First-principles data

crystal & space group & system & functional & remark & result & experiment \\
\hline
ThVN3 & R3m & - & r2SCAN & - & density 9.10 g/cm³; cohesive energy 6.44 eV/atom & - \\
BMn$_3$Si & No. 187 & (0001) surface & r2SCAN & - & surface energy 1.44 J/m² & - \\
Mo$_5$Si$_2$ & No. 5 & - & r2SCAN & - & density 8.76 g/cm³; energy above competing phases 46 meV/atom; cohesive energy 5.66 eV/atom; states at Fermi level 0.44 per eV per atom & - \\
Al$_2$FeTe$_6$Zn & No. 3 & - & r²SCAN+rVV10 & - & volume 28.9 Å³ per atom & - \\
Cr$_2$Mo$_2$Te$_5$ & No. 2 & - & r²SCAN+rVV10 & - & formation energy -0.32 eV per atom & - \\
Ge$_5$Te$_3$ & No. 164 & - & r²SCAN+rVV10 & - & volume 26.9 Å³ per atom & - \\
N$_2$Sc$_2$Ti & No. 11 & - & r2SCAN & - & volume 13.0 Å³ per atom & - \\
Ca2Sc2O5 & P-3m1 & - & r2SCAN & - & magnetic moment 0.00 μB per atom & - \\
SrAlC2 & R-3m & - & r2SCAN & - & formation energy -0.09 eV per atom & - \\
Nb5N2 & C2221 & - & r2SCAN & - & formation energy -0.86 eV per atom & - \\
Al$_2$Fe$_4$MgSi & No. 123 & - & r2SCAN & - & bulk modulus 128 GPa & - \\
S$_5$SnVY & No. 11 & - & r²SCAN+rVV10 & - & volume 20.8 Å³ per atom & - \\
discandium trisulfide & No. 70 & - & HSE06 & - & computed least direct gap 2.02 eV & band gap = 2.53 eV (powder, diffuse reflection spectroscopy) \\
F$_2$InNbO$_2$ & No. 33 & - & HSE06 & - & computed least direct gap 3.08 eV; density 4.84 g/cm³; energy above competing phases 63 meV/atom & - \\
BeGa$_2$Te$_2$ & No. 115 & - & r²SCAN+rVV10 & - & magnetic moment 0.00 μB per atom & - \\
chromium thiobromide & No. 59 & - & r²SCAN+rVV10 & the magnetic order is undecided & largest atomic moment 2.78 μB; magnetisation 0.52 T; lead of parallel spins over the best other order 0.0 meV per magnetic atom & ordered moment = 3.09 μB (orthorhombic FeOCl-type, for Cr, 1.8 K, neutron powder diffraction), saturation moment per atom = 0.9167 μB (orthorhombic layered van der Waals, single crystal, in a saturating field, magnetization) \\
AlVBO4 & Pnma & u: 4.0, double counting: following, bands: r2scan, kelvin: 600 & r²SCAN+DMFT at 600 K with U = 4 eV & - & magnetic ions' share of the states at the poorer edge of the gap by DMFT, taken as 0 if there is no gap or a wide band sets it 94 % & - \\
BeF$_6$Mn & No. 11 & - & r2SCAN & - & mean voltage with Li down to 1.5 V 3.16 V; capacity for Li down to 1.5 V 602 mAh/g; change of volume with Li down to 1.5 V 20 % & - \\
magnesium scandium sulfide & No. 55 & - & r2SCAN & - & bulk modulus 78 GPa & - \\
BFeGa & No. 166 & - & r2SCAN & - & largest atomic moment 1.77 μB; magnetisation 0.00 T; size of the spin polarisation at Fermi level 0.00 %; lead of parallel spins over the best other order -148 meV per magnetic atom & - \\
Au8Sb6Se17 & P-1 & no spin & r²SCAN+rVV10 & - & formation energy -0.15 eV per atom & - \\
Fe4GeO8 & R3m & (01-15) surface & r2SCAN & may be polar & surface energy 1.10 J/m² & - \\
FeMoO3 & C2/m & - & r²SCAN+U & - & formation energy -1.80 eV per atom & - \\
RbK3(SeS)(CO3) & P3m1 & - & r2SCAN & - & magnetic moment 0.00 μB per atom & - \\